DFT (LDA) run on AlZnNO(1 0 0) surface (Pca2₁), 11.0 Å film finished: E_vac − E_CBM = 4.06 eV
PET-OMat-S (machine-learned potential) run on Hf₃Pd₂Si₄ (C2/m) finished: bulk modulus B = 155 GPa
TM run on Ga₆AuY (P4/mmm), neutral Au vacancy (VAu), 32-atom cell finished: density of electronic states g(E) within roughly 0.4 eV on either side of the Fermi level = 0.284 states/eV per atom
DFT (r2SCAN) run on NiSrSi₂(101̄0) surface (R3̄m), 6.7 Å film finished: E_surf = 1.30 J/m²
DFT-PBEsol run on VTaSi (P6̄2m), neutral vanadium-on-Si antisite (9-fold site), 27-atom cell, from the pure elements finished: formation energy = 2.45 eV
r2SCAN+D3(BJ)+SOC run on In₃Mg₂Ca₃ (Immm) finished: density of electronic states g(E) within roughly 0.2 eV on either side of the Fermi level = 0.372 states/eV per atom
HISS run on β-B₂O₃(0 1 0) surface (Cmc2₁), 4.6 Å film finished: calculated Eg = 9.12 eV; vs measured: bulk B2O3 (α, hexagonal, P3121): band gap 9.0 eV
DFT (r2SCAN) run on wurtzite CdTe (P6₃mc), vanadium-for-Cd substitution, 1 in 18 finished: lattice parameter along the a axis = 4.630 Å, cell parameter along the c axis = 7.558 Å, change in average atomic volume = -0.587 %
hybrid DFT (HSE06) run on SnGe3Si10 (R3m), neutral Si vacancy (site 4 of 10), 42-atom cell finished: density of electronic states g(E) within roughly 0.4 eV on either side of the Fermi level = 0.113 states/eV per atom
HSEsol run on periclase (MgO), Nb-for-Mg substitution (NbMg), 6.25% Nb finished: calculated widest band gap in the vicinity of the Fermi level = 4.248 eV, calculated energy gap between occupied and unoccupied states = 1.877 eV, net spin magnetic moment per cell = 3 μ_B, largest atomic spin magnetic moment = 1.675 μ_B; vs measured: undoped MgO (Fm-3m): band gap 7.8 eV
r2SCAN+D3(BJ)-ATM run on NbSe₂ (P6₃/mmc), Y-for-Nb substitution (YNb) (site 2 of 2), 1 in 12 finished: density of electronic states g(E) within roughly 0.4 eV on either side of the Fermi level = 0.572 states/eV per atom
DFT (r2SCAN) run on MoWSSe₃ (P2₁/m), neutral W-on-Mo antisite (WMo), 24-atom cell, from the pure elements (remark: doubtful: it includes the strain energy of another functional's geometry) finished: formation energy = 0.38 eV
DFT (LDA) run on MnCoCaGe₂ (I4̄m2), neutral Ge-on-Mn antisite (GeMn), 25-atom cell, from the pure elements (remark: doubtful: it includes the strain energy of another functional's geometry) finished: formation energy = 0.81 eV
DFT-PBEsol run on Pb₄Mg₃Se₇ (C2/m), neutral interstitial H atom (Hᵢ), 42-atom cell, from the pure elements finished: formation energy = 1.54 eV
OFR2 run on Sn₆Te₄S₅ (P1) (remark: doubtful: it includes the strain energy of another functional's geometry) finished: alloy formation enthalpy from the R3̄m parent compounds Sn₂Te₃ and Sn₂S₃ = 27.24 meV per atom
DFT (r2SCAN) run on Sr2Pd3GaGe4 (C222) finished: density of electronic states g(E) within roughly 0.4 eV on either side of the Fermi level = 0.397 states/eV per atom